Calculated properties

a Pourbaix diagram (r2SCAN, with tabulated energies of ions and oxides) gives PbDyBi3Si3O13 (P6_3) (pH: 7) a driving force to decompose in water at pH 7 and 1.23 V of 0.03 eV per atom, a share of its atoms other than O and H that dissolve or leave as gas at pH 7 and 1.23 V of 22 % and a volume of the solids with oxygen that it turns into at pH 7 and 1.23 V, over its own of 0.9.
a Pourbaix diagram (r2SCAN, with tabulated energies of ions and oxides) gives Li2BaNd2Sc2Te6 (R-3m) (pH: 7) a driving force to decompose in water at pH 7 and 1.23 V of 4.48 eV per atom, a share of its atoms other than O and H that dissolve or leave as gas at pH 7 and 1.23 V of 54 % and a volume of the solids with oxygen that it turns into at pH 7 and 1.23 V, over its own of 0.6.